Task: estimate the PBE0 result for GaIn3TeSe3 (space group P3m1).
Answer: calculated bandgap 1.65 eV

Q: What does HSE06@PBE give for LiSi2N3 (space group Cmc21) (+2.25% shear strain between [100] and [001])?
A: The calculated bandgap is 6.52 eV.
As measured, unstrained LiSi2N3 (Cmc21) has a band gap of 6.4 eV (powder).

Q: What does r2SCAN give for InAl3N4 (space group Cm) (-1.5% uniaxial strain along [010])?
A: The calculated bandgap is 2.69 eV.

Q: What does PBE give for Sn3Lu2La2 (space group P-6m2) (at 1.5 GPa)?
A: The calculated bandgap is 0.00 eV.

Q: What does PBE0@PBE give for cubic ZrO2 (space group Fm-3m)?
A: The calculated bandgap is 6.06 eV.
In the lab, it shows a band gap of 5.8 eV (cubic fluorite, indirect).

Task: estimate the HSE06 result for Ba2TiSnO6 (space group P4/mmm) (+1% uniaxial strain along [001]).
Answer: calculated bandgap 3.85 eV

Q: What does GLLB-SC give for Pt3Ti3Ge2Si (space group I-4m2)?
A: The calculated bandgap is 1.44 eV.

Q: What does r2SCAN give for Sn3La5 (space group P63/mcm)?
A: The calculated bandgap is 0.00 eV.

Task: estimate the r2SCAN result for Nb4LiNa3O12 (space group C2) (+1.5% biaxial strain in the (001) plane).
Answer: calculated bandgap 4.08 eV

Task: estimate the HSE06 result for Ti2BiKO6 (space group Amm2).
Answer: calculated bandgap 4.02 eV
Measurements on K0.5Bi0.5TiO3 (alloy, P4mm) find an optical gap of 3.01 eV (ceramic, direct, (αhν)^2 plot, UV-visible Tauc plot).

Task: estimate the PBE+D3(BJ) result for MoW2NbSe8 (space group Pmm2) (-2.25% biaxial strain in the (010) plane).
Answer: calculated bandgap 0.00 eV

Q: What does B3LYP give for Cd2AgCCl (space group P4/mmm) (+2.25% shear strain between [100] and [001])?
A: The calculated bandgap is 1.91 eV.

Q: What does HSE06 give for B4N3P (space group Pmm2)?
A: The calculated bandgap is 2.10 eV.

Q: What does HSE06 give for Pb2F2ClBr (space group P4mm) (+3% uniaxial strain along [100])?
A: The calculated bandgap is 4.05 eV.

Task: estimate the PBEsol result for SnSiC2 (space group P-4m2) (+0.5% biaxial strain in the (100) plane).
Answer: calculated bandgap 1.00 eV

Task: estimate the r2SCAN result for Ge2Sb2S5 (space group Cm).
Answer: calculated bandgap 0.25 eV

Task: estimate the LDA result for Ti5HfN6 (space group C2/m) (+0.8% biaxial strain in the (010) plane).
Answer: calculated bandgap 0.00 eV

Q: What does HSE06@PBE give for InGaPAs (space group Pc) (P1 order with 50% unlike pairs)?
A: The calculated bandgap is 0.93 eV.

Task: estimate the PBE0@PBE result for InPS4 (space group I-4) (-1.5% uniaxial strain along [001]).
Answer: calculated bandgap 4.07 eV
In experiments on unstrained InPS4 (I-4), the band gap is 3.44 eV.

Task: estimate the HSE06@PBE result for GaB2N2P (space group P3m1) (at 8 GPa).
Answer: calculated bandgap 1.47 eV

Task: estimate the HSE06 result for AuBr (space group P42/ncm).
Answer: calculated bandgap 2.21 eV

Q: What does HSE06@PBE give for Mo2S3Se (space group P3m1)?
A: The calculated bandgap is 1.17 eV.
In experiments on Mo2S3Se (alloy, P63/mmc), the optical gap is 1.79 eV (1 layer, photoluminescence).

Task: estimate the GLLB-SC result for InGa2P3 (space group P3m1) (-2.25% biaxial strain in the (0001) plane, other dimensions held).
Answer: calculated bandgap 2.04 eV

Q: What does PBE give for Te (space group Pmc21)?
A: The calculated bandgap is 0.00 eV.
Experimentally, Te (P3121) has a band gap of 0.32 eV (298 K).